Calculated properties

* geikielite (MgTiO3) [R-3]: HISS calculated widest gap near the Fermi level 6.227 eV, calculated gap between filled and empty levels 6.227 eV; vs observed: band gap = 3.7 eV (298 K)
* tetragonal AlNaSi [P4/nmm, no. 129], (100) facet, slab thickness = 12.3 Å: r²SCAN+D3(BJ) ionization energy 3.4 eV
* tetragonal Au2ScY2 [P4/mbm, no. 127]: HSE12 calculated band gap 0.0 eV
* monoclinic LiSb3O8 [P2_1/c, no. 14]: DFT-r2SCAN lattice constant a 5.624 Å, lattice constant b 4.720 Å, lattice constant c 10.30 Å, β of the conventional cell 96.44 °; vs observed: a = 5.602 Å (powder, X-ray diffraction, on the paper's own axes)
* auricupride (Cu3Au), (311) facet, slab thickness = 4.5 Å: DFT-r2SCAN work function 4.7 eV
* orthorhombic AlPt4Sc2Si [Amm2, no. 38]: PET-OMat-S (machine-learned potential) shear modulus (Hill average) 65.75 GPa, Young's modulus (Hill average) 173.3 GPa, Poisson's ratio (Hill average) 0.318, longitudinal speed of sound in a polycrystal 4.588 km/s, transverse speed of sound in a polycrystal 2.371 km/s, elastic Debye temperature 310.9 K
* tetragonal Ag2KPSe4 [I-42m, no. 121]: PET-OMat-S+D3(BJ) (machine-learned potential) energy of formation -0.4 eV/atom
* monoclinic Al7Zn2Sr3 [C2/m, no. 12]: optB88-vdW density of states within about 0.4 eV of the Fermi level 0.362 states/eV per atom
* rhombohedral Cu3Ni [R-3m, no. 166]: DFT-PBEsol lattice constant a 2.496 Å, lattice constant c 49.02 Å, density 9.392 g/cm³, mean distance to the nearest neighbour 2.485 Å, shortest distance between two atoms 2.478 Å
* rhombohedral Zn5SSe3Te [R3m, no. 160], Cl on the S site, on 1 of 4 sublattice sites: DFT-HSE06 (remark: doubtful: it includes the strain energy of another functional's geometry) substitution energy 1.5 eV
* Ni12In2AlGa [I4/mmm]: DFT-PBEsol density 9.126 g/cm³, mean distance to the nearest neighbour 2.493 Å, lattice constant a 5.121 Å, lattice constant c 14.30 Å, mean distance from Ga to its 12 nearest neighbours 2.500 Å, mean distance from Al to its 12 nearest neighbours 2.500 Å
* monoclinic W2BiNaO8 [C2/m, no. 12]: DFT-HSE06 mean distance from Na to its 2 nearest neighbours 2.318 Å
* PtNi3Al6 [P3m1], (11-20) surface, 4.1 Å film: HISS density of states within about 0.2 eV of the Fermi level 0.511 states/eV per atom
* tetragonal MnVZr2Ge2 [P-4m2, no. 115], Cr on the Mn site, on 1 of 4 sublattice sites: DFT-r2SCAN (remark: doubtful) density of states within about 0.4 eV of the Fermi level 0.470 states/eV per atom, spin polarisation near the Fermi level -1.41 %, net spin moment of the cell 4.586 μB, largest spin moment on one atom 3.489 μB
* Hf3Ni4Si4 [Immm], Zr substituting for Hf (6-fold site), 1 in 9: r²SCAN+rVV10 substitution energy -0.3 eV
* rhombohedral CaPS3 [R-3, no. 148]: PET-MAD-S 1.6+D3(BJ) (machine-learned potential) shear modulus (Hill average) 14.35 GPa, Young's modulus (Hill average) 36.13 GPa, elastic constant C11 71.58 GPa, elastic constant C12 25.13 GPa, elastic constant C13 7.14 GPa, elastic constant C33 30.01 GPa
* tetragonal MoV2Nb [P4/mmm, no. 123], neutral Mo vacancy defect, 32-atom simulation cell: DFT-PBEsol density of states within about 0.4 eV of the Fermi level 1.258 states/eV per atom
* trigonal ThCs2I6 [P-3m1, no. 164], (10-10) facet, slab thickness = 14.5 Å: PET-MAD-S 1.6+D3(BJ) (machine-learned potential) surface energy 0.1 J/m2
* tetragonal CdMgO2 [I-42d, no. 122]: DFT-HSE06 calculated widest gap near the Fermi level 2.654 eV, calculated gap between filled and empty levels 2.654 eV
* ZrSnS4 [P21/m]: rVV10 lowest optical phonon at the zone centre (negative if imaginary) 42.81 cm⁻¹
* Zr2AlC [R-3m]: DFT-HSE06 density of states within about 0.4 eV of the Fermi level 0.271 states/eV per atom
* CaLaInGa [F-43m], (110) surface, 10.7 Å film: vdW-DF work function 2.5 eV
* trigonal RhLiRb2Br6 [P-3m1, no. 164], (10-10) facet, slab thickness = 12.6 Å: PET-MAD-S 1.6 (machine-learned potential) surface energy 0.1 J/m2
* trigonal Ca2BaBr6 [P-31m, no. 162], (11-20) facet, slab thickness = 14.7 Å: vdW-DF2 calculated band gap 4.0 eV